Cu1 Pd1 (C2/m, no. 12) | r2SCAN+D3(BJ) | volume 13.0 Å³ per atom [experiment: Cu1 Pd1 (Pm-3m): volume 13.34 Å³/atom (diffraction)]
Ag1 Ir1 Ti4 (P4/mmm, no. 123) | optB88-vdW | volume 16.4 Å³ per atom
Ag2 B1 Ga1 S4 (I-4, no. 82) | DFT-HSE06 | volume 18.9 Å³ per atom
Cd2 Mg1 Se2 Te1 (Imm2, no. 44) | DFT-r2SCAN | volume 30.1 Å³ per atom
Cu1 Mg3 Zn2 (Cmmm, no. 65) | DFT-PBEsol | volume 16.4 Å³ per atom
3R-niobium(IV) selenide (R3m, no. 160) | r2SCAN+rVV10 | volume 22.2 Å³ per atom [experiment: volume 21.62 Å³/atom (diffraction)]
hcp Sr (P63/mmc) | PET-OMAD-S (machine-learned potential) | volume 52.1 Å³ per atom [experiment: Sr (Fm-3m): volume 56.32 Å³/atom (diffraction)]
Ag1 Mg1 Sn2 Sr1 (I-4m2, no. 119), uniaxial strain ε = -1.5% along [001] | DFT-PBEsol | volume 25.6 Å³ per atom
SrHfV2O8 (C2/m) | DFT-PBEsol | volume 15.2 Å³ per atom
Cu2 S3 Si1 (Imm2, no. 44) | DFT (LDA) | volume 16.7 Å³ per atom
L12 PtNi3 (Pm-3m, no. 221) | PET-OMat-S (machine-learned potential) | volume 12.1 Å³ per atom
Pt1 Se3 Ta1 Te1 (Cm, no. 8) | SCAN+rVV10 | volume 23.6 Å³ per atom